Simulation summary

When monoclinic FeCoPdNi (P2/m) is calculated with AM05, the net moment is 1.37 μB per atom. When Fe0.25Co0.25Ni0.25Pd0.25 (alloy, Fm-3m) is measured, the saturation moment per atom is 1.478 μB (magnetization isotherm at 50 K).
When rhombohedral Nb₂PtAl₃ (R3̄m) is calculated with PBEsol+DMFT, the largest lasting moment of a d shell in the paramagnet is 0.112 μB, the largest instantaneous moment of a d shell is 1.746 μB and the mass enhancement of the quasiparticles is 1.091.